DFT results

## Nb2Ni2GeSi [P4mm]
WC results
density of states within about 0.2 eV of the Fermi level: 0.829 states/eV per atom

## AgSnGaF6 [P312], P = 15 GPa
r²SCAN results
volume: 12.4 Å³/atom

## AgZnInSe3 [Cm]
r²SCAN results
volume: 26.2 Å³/atom

## Sc4Ir2Au [R-3m]
MACE-MPA-0 (machine-learned potential) results
remark: without LO-TO splitting
highest zone-center phonon: 230 cm-1

## BSi2As [I-42d], +1% biaxial strain in the (100) plane
Hartree-Fock results
remark: doubtful
computed band gap: 6.03 eV

## SnSi3O8 [Pmmm]
HSE06 results
computed band gap: 5.21 eV

## V2W [Fmmm]
LAK results
density of states within about 0.4 eV of the Fermi level: 1.152 states/eV per atom

## Cs2AuCl [Cmcm], ε_biax = +2.4% in the (001) plane
BEEF-vdW results
remark: doubtful: it relaxed to a cell whose proportions differ from the given one's by over 8%
energy relative to the unstrained cell: 1.892 meV/atom
mean in-plane stress, positive in tension: 0.293 GPa

## Rh2In3 [P-3m1]
PET-OMat-S (machine-learned potential) results
elastic constant C44: 39.34 GPa
Poisson's ratio (Hill average): 0.323
longitudinal speed of sound in a polycrystal: 4.215 km/s
transverse speed of sound in a polycrystal: 2.154 km/s
elastic Debye temperature: 265.9 K

## K2HgSnSe4 [I-42m], ε_biax = -1.5% in the (001) plane
r²SCAN results
volume: 28.3 Å³/atom
experimental value: unstrained K2HgSnSe4 (I-42m): volume = 28.27 Å³/atom (diffraction)

## HfPdZnSi2 [I-4m2]
PET-OMat-S (machine-learned potential) results
elastic constant C44: 51.90 GPa
Poisson's ratio (Hill average): 0.344
longitudinal speed of sound in a polycrystal: 4.963 km/s
transverse speed of sound in a polycrystal: 2.422 km/s
elastic Debye temperature: 324.2 K

## K2LaBiTe4 [P2/m]
mTASK results
electron effective mass: 0.38 m_e

## Na2Li2CaP2 [R-3m], -0.8% uniaxial strain along [1-100]
r²SCAN results
lattice constant c: 24.58 Å
density: 1.979 g/cm³
mean distance to the nearest neighbour: 2.712 Å
shortest distance from P to its first shell of neighbours: 2.514 Å
longest distance from P to its first shell of neighbours: 2.533 Å
mean transverse strain: 0.181 %

## TaV2N3 [R32], fixed TaW2N3 cell
r²SCAN results
density of states within about 0.2 eV of the Fermi level: 0.074 states/eV per atom

## KPd2P2 [I4/mmm]
GGA-PBEsol results
remark: without LO-TO splitting
highest zone-center phonon: 295 cm-1

## TiNbAlC [P-3m1]
r2SCAN+SOC results
density of states within about 0.2 eV of the Fermi level: 0.287 states/eV per atom

## AgInSeTe [I212121]
r2SCAN+SOC results
remark: doubtful: it includes the strain energy of another functional's geometry
formation energy: -0.44 eV/atom

## Pb2LaNbO6 [I4/m], fixed Ba2LaNbO6 cell
MN12-SX results
computed smallest direct gap: 3.118 eV

## scheelite CaWO4, +2% [001] uniaxial strain, lateral dimensions fixed
MACE-MPA-0 (machine-learned potential) results
energy relative to the unstrained cell: 1.772 meV/atom
uniaxial stress, positive in tension: 2.080 GPa

## ZnBeSi2As4 [I-4]
PBEsol+D3 results
formation energy: -0.18 eV/atom

## Rb2Ga2SeTe3 [C2]
GGA-PBEsol results
static dielectric constant: 11.5

## Mg2YNbO6 [R3], fixed Mg2ScNbO6 cell
GGA-PBEsol results
static dielectric constant: 15.8

## ScAl2CNO [R-3m], uniaxial strain ∥ [11-20]: -3%
r²SCAN results
energy relative to the unstrained cell: 11.19 meV/atom
uniaxial stress, positive in tension: -10.43 GPa

## C15 LaRh2
r2SCAN+rVV10 results
density of states within about 0.2 eV of the Fermi level: 0.457 states/eV per atom

## AgInTe2 [R3m]
PET-OMat-S (machine-learned potential) results
lowest optical phonon at the zone centre (negative if imaginary): 23.20 cm⁻¹

## ZnSn [C2/m]
GGA-PBEsol results
density: 7.211 g/cm³
mean distance to the nearest neighbour: 2.830 Å
lattice constant a: 6.084 Å
lattice constant b: 3.534 Å
lattice constant c: 4.422 Å
β of the conventional cell: 116.9 °

## Sc3GaO [P63/mmc]
GGA-PBEsol results
formation energy: -1.55 eV/atom

## SnGe [P-3m1], ε_biax = -0.8% in the (0001) plane
BEEF-vdW results
volume: 30.7 Å³/atom

## GaBNAs [P-6m2], P = 1 GPa
r2SCAN+D3(BJ) results
remark: doubtful: two programs disagree under rev-vdW-DF2
lattice constant c: 6.714 Å

## Na2PbGeTe2Se2 [Fmm2]
GGA-PBEsol results
remark: doubtful
mean electronic relative permittivity: 11.40
long-wavelength refractive index (mean over directions): 3.376

## MgRhCuZn [Pmmm]
mBEEF results
volume: 13.7 Å³/atom

## In3PAs2 [P63mc]
GGA-PBEsol results
computed band gap: 0.00 eV
experimental value: In3PAs2 (alloy, F-43m): band gap = 0.7 eV (0 K, transmission edge and photoluminescence)